DFT (r2SCAN) gives Y2MgRhO6 (P21/c) a distance between the nearest rhodium and oxygen atoms of 1.98 angstrom, a distance between the nearest magnesium and oxygen atoms of 2.04 angstrom and a distance between the nearest yttrium and oxygen atoms of 2.25 angstrom.
DFT (r2SCAN) gives monoclinic Ni$_2$Ir (C2/m, monoclinic) a ħω_p of 4.92 eV, an rms Fermi velocity ⟨v_F²⟩^(1/2) of 3.15 ×10⁵ m/s, an interconnect figure of merit ρλ of 7.50 ×10⁻¹⁶ Ω m², a smallest intraband plasma frequency of 3.98 eV, a ħω_p (max) of 5.83 eV and a ρλ product along the best axis of 5.52 ×10⁻¹⁶ Ω m².
DFT (r2SCAN) gives tetragonal Pd$_6$InSb (P4/mmm, tetragonal) a mean interband ε″ (800–2500 nm) of 50.
DFT (r2SCAN) gives tetragonal Ca$_2$Pt$_4$Ga$_3$Ge (P-4m2, tetragonal) a volume per atom of 18.6 Å^3/atom.
r²SCAN+rVV10 gives monoclinic C$_{18}$H$_{18}$OSi (P2$_1$, monoclinic) a distance to the convex hull of 211 meV/atom, an atomization energy per atom of 5.03 eV/atom and a density of 1.30 g/cm3.
DFT (r2SCAN) gives PtZnGa (P42/mmc) a magnitude of the Ga quadrupole coupling constant of 2.98 MHz and a highest nuclear quadrupole resonance frequency of gallium of 1.49 MHz.
GW (G0W0@r²SCAN) gives TiSnO4 (I-4m2) a calculated smallest direct gap of 4.58 eV, a Z$_{VBM}$ of 0.73, a quasiparticle residue at the bottom of the conduction band of 0.73, a calculated fundamental gap including spin–orbit effects of 4.23 eV and a calculated direct band gap with SOC of 4.58 eV.
r²SCAN+rVV10 gives trigonal RbLiZrBr$_6$ (P-31c, trigonal) a volume per atom of 34.2 Å^3/atom.
DFT (r2SCAN) gives monoclinic Li$_3$Nd$_2$YSe$_6$ (C2/m, monoclinic) a conduction-band density-of-states effective mass of 1.1 mₑ, an effective conduction band density of states (300 K) of 3.1e+19 cm⁻³, a ΔE to next CB of 0.51 eV, a m$_h$* of 0.76 mₑ, a valence-band density-of-states effective mass of 1.6 mₑ and an effective density of states in the valence band at 300 K of 5.1e+19 cm⁻³.
r²SCAN+U gives monoclinic Sr$_3$Hf$_2$VO$_9$ (C2/m, monoclinic) a largest on-site spin moment (sphere-integrated) of 0.77 Bohr magnetons.
r²SCAN+rVV10 predicts that rhombohedral KCmSe$_2$ (R-3m, rhombohedral) has a distance to the convex hull of 0.0 meV/atom, an atomization energy per atom of 4.56 eV/atom, a density of 6.20 g/cm3, a M$_{tot}$ of 0.00 μB per formula unit and an E$_{form}$ (SOC) of -1.932 eV/atom.
r²SCAN+rVV10 predicts that triclinic C$_{22}$H$_{32}$MnN$_{12}$O$_{10}$ (P-1, triclinic) has a formation energy per atom of -0.38 eV/atom.
r²SCAN+rVV10 gives monoclinic C$_{14}$H$_{15}$ClO$_2$ (P2$_1$, monoclinic) a formation energy per atom of -0.19 eV/atom.
r²SCAN+rVV10 gives tetragonal LaMgSb$_2$ (P4/nmm, tetragonal) an average Bader volume of La of 24.4 Å^3, an average Bader volume of Mg of 7.4 Å^3 and an average Bader volume of Sb of 39.9 Å^3.
DFT (r2SCAN) predicts that CsCl-type YAl has an electronic density of states at the Fermi level N(E$_F$) of 0.32 per eV per atom.
DFT (r2SCAN) gives Ba3P14 (P21/c) a K/μ of 1.74, a longitudinal sound velocity v$_L$ of 3.57 km/s, a shear wave velocity of 2.04 km/s, an average elastic wave velocity v$_m$ of 2.26 km/s, a Θ$_D$ of 228 K and a κ$_L$,min of 0.49 W/(m·K).
r²SCAN+rVV10 predicts that tetragonal La$_2$SbTe (P4/mmm, tetragonal) has a distance between the nearest lanthanum and antimony atoms of 3.24 angstrom and a distance between the nearest lanthanum and tellurium atoms of 3.24 angstrom.
r²SCAN+rVV10 gives monoclinic Na₃Pr₂TmSe₆ (C2/m, monoclinic) a conduction-band density-of-states effective mass of 1.3 mₑ, an effective conduction band density of states (300 K) of 3.7e+19 cm⁻³, a ΔE to next CB of 0.32 eV, a m$_h$* of 1.1 mₑ, a valence-band density-of-states effective mass of 2.4 mₑ and an effective density of states in the valence band at 300 K of 9.2e+19 cm⁻³.
DFT (r2SCAN) gives hexagonal MnNiGa (P6$_3$/mmc, hexagonal) a volume dependence of the magnetic moment, ∂ln m/∂ln V of 0.38 and a bulk modulus of 139 GPa. Measurements on MnNiGa (P63/mmc) find a bulk modulus of 93.7 GPa (hexagonal, low-pressure, 300 K, synchrotron powder XRD in diamond anvil cell).
r²SCAN+rVV10 predicts that rhombohedral trithiazyl trifluoride (R-3, rhombohedral) has a distance between the nearest nitrogen and sulfur atoms of 1.60 angstrom and a distance between the nearest sulfur and fluorine atoms of 1.64 angstrom.
r²SCAN+U gives K2BaFeO4 (I-4) an electron effective mass in the ab plane of 5.0 mₑ and an electron effective mass along c of 9.8 mₑ.
DFT (r2SCAN) predicts that cubic Fr$_2$TlAlH$_6$ (Fm-3m, cubic) has a volume per atom of 17.9 Å^3/atom.
DFT (r2SCAN) gives rhombohedral CaY$_3$Au$_4$ (R-3m, rhombohedral) a spectral width of the indefinite-permittivity range of 0.00 eV and a mean interband ε″ (800–2500 nm) of 26.
r²SCAN+rVV10 gives tetragonal YZrSb (I4/mmm, tetragonal) a resistivity × MFP, worst axis of 27.3 ×10⁻¹⁶ Ω m² and a transport spin polarization P$_t$ of 18 %.